Formula; Symmetry; System; Method; Remark; Result; lab value
hexagonal SrCaNCl; P6₃mc; -; GW (G0W0@HSE06); -; calculated smallest direct gap 3.990 eV; -
rhombohedral ordered Zn₀.₆Mg₀.₄S₀.₂Te₀.₈; R3m; -; SevenNet-l3i5 (machine-learned potential); -; lowest optical phonon at the zone centre (negative if imaginary) 28.20 cm⁻¹; -
monoclinic Cs₂Cd₂SPo₂; C2/m; +1% uniaxial strain along [001]; DFT (PBEsol); -; lowest optical phonon at the zone centre (negative if imaginary) 30.04 cm⁻¹; -
tetragonal BaZrN₂; P4/nmm; at 4 GPa; DFT (r2SCAN); -; calculated smallest direct gap 1.422 eV; BaZrN2 (P4/nmm) at ambient pressure: smallest direct gap 1.99 eV (298 K, diffuse reflectance)
Sc3As2S; Immm; at 10 GPa; DFT (r2SCAN); -; density of states within about 0.2 eV of the Fermi level 0.261 states/eV per atom; -
monoclinic ordered PtPdTe₃Se₀.₅S₀.₅; Cm; -; SCAN+rVV10; -; volume 22.4 Å³/atom; -
MoPt2; Immm; -1% uniaxial strain along [100]; MEAM (force field); -; lowest optical phonon at the zone centre (negative if imaginary) 84.76 cm⁻¹; -
tetragonal ordered Hf₀.₇₅Ti₀.₂₅C; P4/mmm; -; WC; -; volume 11.8 Å³/atom; -
rhombohedral KNdSe₂; R3̄m; -; TASK; -; largest spin moment on one atom 3.041 μB; -
monoclinic Cd₇S₄TeSe₂; Cm; -; hybrid DFT (HSE06); -; "mean distance from Se to its 4 nearest neighbours 2.654 Å; mean distance from Te to its 4 nearest neighbours 2.798 Å"; -
chalcopyrite magnesium silicon arsenide; -; -; DFT-LDA; -; volume 22.7 Å³/atom; -
orthorhombic MoNi₂; Cmcm; -; optB88-vdW; -; formation energy -0.11 eV/atom; -
Cd2V2O7; C2/m; -; PET-OMAD-S (machine-learned potential); -; bulk modulus 91 GPa; -
orthorhombic BaPdAgSnGe; Imm2; -; DFT (r2SCAN); -; formation energy -0.52 eV/atom; -
rhombohedral ordered Mg₀.₂Cd₀.₈Se; R3m; +2.4% biaxial strain in the (0001) plane, other dimensions held; PET-OMAD-S (machine-learned potential); -; "energy relative to the unstrained cell 10.87 meV/atom; mean in-plane stress, positive in tension 2.491 GPa"; -
hexagonal ordered GaTe₀.₅Se₀.₅; P6̄m2; +2.4% uniaxial strain along [11-20], other dimensions held; vdW-DF2; without LO-TO splitting; highest zone-center phonon frequency 251 cm-1; -